First-principles data

FeCoPtNi intermetallic (Pmmm), -0.5% biaxial strain parallel to (001); PBEsol; net magnetic moment μ: 1.38 μ_B/atom [experiment: unstrained Fe0.25Co0.25Ni0.25Pt0.25 (alloy, Fm-3m): saturation moment per atom 1.456 μB (50 K, isothermal magnetization curve)]
Y₂ZnIn intermetallic (P4/mmm); BEEF-vdW; average volume per atom: 24.9 Å³/atom